First-principles data

Ca2AuN [R3m] by GGA-PBEsol → bulk modulus 62 GPa
In3Al3P5Bi [P3m1] by GGA-PBEsol → density of states within about 0.4 eV of the Fermi level 0.164 states/eV per atom, elastic constant C11 93.79 GPa, elastic constant C12 45.81 GPa, elastic constant C13 47.25 GPa, elastic constant C33 108.9 GPa, elastic constant C44 -3.63 GPa
Sr2ZnO2Br2 [C2/m], +0.5% biaxial strain in the (100) plane by r²SCAN → static permittivity 11.0
Al2GaLa2Ge [P-6m2], (0001) in-plane biaxial strain of +1% by GGA-PBEsol → calculated band gap 0.00 eV
AlZn2Mo [P4/mmm], +3% shear deformation between [100] and [001] by HISS → lowest optical phonon at the zone centre (negative if imaginary) 174.5 cm⁻¹
Sr2HfS4 [I4/mmm] by r²SCANh → calculated band gap 1.46 eV
Bi2SrO4 [C2/m], (100) in-plane biaxial strain of +1.5% by PET-OMAD-S+D3(BJ) (machine-learned potential) (remark: without LO-TO splitting) → top optical phonon 653 cm-1
ordered Ta3Se0.5S0.5 [Pm-3] by OFR2 → density of states within about 0.4 eV of the Fermi level 0.487 states/eV per atom
L12 Ir3Nb, (001) in-plane biaxial strain of +2.25% by r²SCAN → density of states within about 0.2 eV of the Fermi level 0.376 states/eV per atom, mean Fermi velocity 6.211 10⁵ m/s, energy relative to the unstrained cell 26.82 meV/atom, mean in-plane stress, positive in tension 12.29 GPa
ZnTi2Ge3 [Amm2] by r²SCAN → lowest optical phonon at the zone centre (negative if imaginary) 89.17 cm⁻¹
LaSF [Pnma] by HSE → volume 22.7 Å³/atom; vs experiment: LaSF (P4/nmm): volume = 18.96 Å³/atom (diffraction)
InAl3N4 [Amm2], -2.4% uniaxial strain along [100] by B1WC → calculated band gap 3.02 eV
SnPbSr2O6 [P2_1/c], external pressure of 4 GPa by HSE12 → calculated band gap 2.96 eV
InGeAlTe3 [P3m1] by r²SCAN (remark: doubtful: two programs disagree under PBEsol) → Drude plasma energy (mean over directions) 2.215 eV, Drude plasma energy (in the basal plane) 2.130 eV
γ''-Ni3Nb by GGA-PBEsol → resistivity times mean free path, ρλ (in the basal plane) 11.59 10⁻¹⁶ Ω m², resistivity times mean free path, ρλ (along c) 18.38 10⁻¹⁶ Ω m²
B2 MgAu [Pm-3m], (001) in-plane biaxial strain of +0.75% by EAM (force field) → energy relative to the unstrained cell -0.366 meV/atom, mean in-plane stress, positive in tension -0.402 GPa
NbRu3Al2 [Cmmm] by GGA-PBEsol → lowest optical phonon at the zone centre (negative if imaginary) 124.9 cm⁻¹, electron-phonon coupling constant λ 0.177, electrons' mean free path at 300 K 18.32 nm
IrGe2 [I4/mcm] by GGA-PBEsol → bulk modulus 175 GPa
AuZnCa2N [P4/mmm] by r²SCAN → density 6.268 g/cm³, mean distance to the nearest neighbour 2.392 Å, lattice constant a 4.921 Å, lattice constant c 3.900 Å, mean distance from the Zn site to its 2 nearest neighbours 1.950 Å
beta-nickel monoaluminide, +4.5% shear deformation between [110] and [001] by DFT-LDA → lowest optical phonon at the zone centre (negative if imaginary) 277.9 cm⁻¹
Li2O [Fm-3m], -4.5% biaxial strain in the (110) plane by HSE06+BSE → binding energy of the lowest direct exciton 0.993 eV, energy of the lowest bright exciton 6.558 eV, refractive index at 589 nm with excitons 1.814; vs experiment: unstrained Li2O (cubic, Fm-3m): refractive index = 1.644 (at 589 nm, 298 K)
Cu2LaBaGe2 [P4mm] by HSE → lowest optical phonon at the zone centre (negative if imaginary) 67.12 cm⁻¹
Ir3PtSc4 [I4/mmm] by DFT-LDA → density of states within about 0.2 eV of the Fermi level 0.384 states/eV per atom
AcAgOSe [P4/nmm], +1.5% biaxial strain in the (110) plane by r²SCAN+D3(BJ) → calculated band gap 1.47 eV